1. HfSn2F8, sheet: DFT-HSE06 theoretical max. energy gap near EF 5.860 eV, theoretical occupied-unoccupied gap 5.860 eV
2. Ir4Sb4Se3S (R3): DFT-HSE06 ρ 10.87 g/cm^3, average distance from each atom to its closest neighbor 2.531 Å, cell parameter a 8.676 Å, unit-cell parameter c 10.72 Å, mean separation ⟨d⟩ between selenium and its 4 closest neighbors 2.550 Å, mean separation ⟨d⟩ between sulfur and its 4 closest neighbors 2.506 Å
3. PuTe2(100) surface (P4/nmm, tetragonal), 10.9 Å thick film: DFT-r2SCAN net magnetic moment μ 1.60 μ_B/atom
4. Ga7NAs6 (I-4m2, tetragonal), In_Ga center (site 2 of 4), substitution level 1/14: M08-SO theoretical max. energy gap near EF 2.385 eV, theoretical occupied-unoccupied gap 2.385 eV
5. NaScIn2Cl6 (R3), neutral Sc-on-In antisite (site 1 of 2), 30-atom cell: DFT-HSE06 theoretical max. energy gap near EF 1.664 eV, theoretical occupied-unoccupied gap 0.065 eV
6. AlInAs2(11-20) surface (P3m1, trigonal), 4.1 Å thick film: DFT (LDA) VBM depth below vacuum 5.60 eV
7. FePd3 (I4/mmm): DFT-PBEsol elastic stiffness c12 175.8 GPa, elastic stiffness c13 170.9 GPa, elastic stiffness c33 263.4 GPa, elastic stiffness c44 106.3 GPa, max. atomic spin moment ms 3.272 Bohr magnetons, ν (Hill average) 0.337; vs expt.: FePd3 (ordered, Pm-3m): ordered moment 3.1 μB (for Fe)
8. post-perovskite MgGeO3 (Cmcm), Ta substituting for Mg, 1 in 6: LAK theoretical max. energy gap near EF 1.336 eV, theoretical occupied-unoccupied gap 0.000 eV; vs expt.: undoped MgGeO3 (Pbca): optical gap 5.68 eV (polycrystal, 295 K, diffuse reflectance)
9. Nb8TaTi2, (001) film, ≈12-Å-thick layer with the outermost Nb substituted by V, indices in the ordered crystal's lattice basis: DFT-PBEsol density of states within about 0.2 eV of the Fermi energy 1.550 states/eV per atom, spin polarization P close to the Fermi level 0.96 %, max. atomic spin moment ms 1.082 Bohr magnetons
10. SnSe, Sb_Sn center in a sheet, substitution level 1/18: DFT-r2SCAN (remark: doubtful) net magnetic moment of the simulation cell (spin only) 1 Bohr magnetons, max. atomic spin moment ms 0.237 Bohr magnetons
11. AlAg2Sc2(110) surface (Cmmm, orthorhombic), 8.4 Å thick film: DFT-PBEsol γ_surf 1.63 J/m²
12. VTi2Si2 (P4/mbm, tetragonal), As_Si center, substitution level 1/12: MS-B86bl density of states within about 0.4 eV of the Fermi energy 0.560 states/eV per atom
13. Rb2Na2Pb4SbAs3 (Cm): PET-MAD-S 1.6 (machine-learned potential) transverse elastic wave velocity in the polycrystal 1.481 km s⁻¹, ΘD (elastic) 152.8 K
14. LaTaO4 (I41/a), (001) surface, 11.5 Å film: DFT-r2SCAN electron affinity (EA) 2.36 eV
15. Heusler-type Mn3Si, Rh_Si center, x_Rh = 6.25%: r²SCAN+rVV10 (remark: doubtful: the cells may be in different spin or electronic states, so their differences needn't come from the stated change) density of states within about 0.4 eV of the Fermi energy 0.646 states/eV per atom, spin polarization P close to the Fermi level 32.01 %, net magnetic moment of the simulation cell (spin only) 111.4 Bohr magnetons, max. atomic spin moment ms 3.230 Bohr magnetons
16. La3PdSn3Ge2 (P-62m), (10-10) surface, 13.2 Å film: DFT-r2SCAN work function φ 2.59 eV
17. TiPtSi (P63mc), Zn substituting for Pt, 1 in 12: r²SCAN+SOC density of states within about 0.4 eV of the Fermi energy 0.410 states/eV per atom
18. ZrHf4C2N3 (C2/m, monoclinic): HSE12 density of states within about 0.2 eV of the Fermi energy 0.181 states/eV per atom
19. CaCu2Al2 (P4/nmm), neutral Al vacancy (5-fold site), 30-atom cell, from the pure elements: PET-MAD-S 1.6 (machine-learned potential) E_f 1.31 eV
20. InAg2Y3(101) surface (P4/mmm, tetragonal), 3.4 Å thick film: DFT (LDA) density of states within about 0.2 eV of the Fermi energy 1.417 states/eV per atom
21. Sr4Sb2N(100) surface (I4/mmm, tetragonal), 7.5 Å thick film: HISS density of states within about 0.2 eV of the Fermi energy 0.546 states/eV per atom
22. CuC2NH2Br, sheet: DFT-r2SCAN cell parameter a 3.843 Å, unit-cell edge length b 8.534 Å, height difference Δz between the highest and lowest atoms 4.009 Å
23. VZrAt6 (P-31m, trigonal), neutral Zr_At center, 24-atom cell, chemical potentials of the pure elements: HSE06+D3(BJ) (remark: doubtful: it includes the strain energy of another functional's geometry) E_f 4.45 eV
24. Ni3Ti-type Pt3Ti, Sn_Ti center (site 2 of 2), substitution level 1/8: DFT-HSE06 substitutional energy 2.00 eV
25. Ga5PdLa (P4/mmm, tetragonal), neutral V_Pd center, 28-atom simulation cell: DFT-PBEsol density of states within about 0.4 eV of the Fermi energy 0.434 states/eV per atom
26. Cu2AgNi (R-3m, rhombohedral): vdW-DF3-opt2 density of states within about 0.2 eV of the Fermi energy 0.542 states/eV per atom, mean carrier speed at the Fermi energy 5.407 10⁵ m/s
27. Ge6Si5C (Pm, monoclinic): MS-PBEl density of states within about 0.4 eV of the Fermi energy 0.052 states/eV per atom
28. Ni7Fe3 (C2/m, monoclinic): PBEsol+DMFT theoretical VBM–CBM gap 0.00 eV
29. CaBaAs2 (P-6m2, hexagonal): DFT-r2SCAN G_Hill 25.62 GPa, isotropic Young's modulus in the Voigt–Reuss–Hill (VRH) scheme 63.97 GPa, elastic stiffness c11 75.89 GPa, elastic stiffness c12 32.01 GPa, elastic stiffness c13 21.12 GPa, elastic stiffness c33 80.92 GPa
30. Fr2AsP2 (Fmmm, orthorhombic), neutral V_P center, 30-atom simulation cell: DFT-PBEsol net magnetic moment of the simulation cell (spin only) 1 Bohr magnetons, max. atomic spin moment ms 0.205 Bohr magnetons
31. orthorhombic BeSiN2 (Pna21, orthorhombic), Re_Si center, substitution level 1/8: DFT-r2SCAN (remark: doubtful: two programs disagree under PBEsol) substitutional energy 6.75 eV
32. Cu4Si(110) surface (I4/m, tetragonal), 4.0 Å thick film: rev-vdW-DF2 work function φ 4.57 eV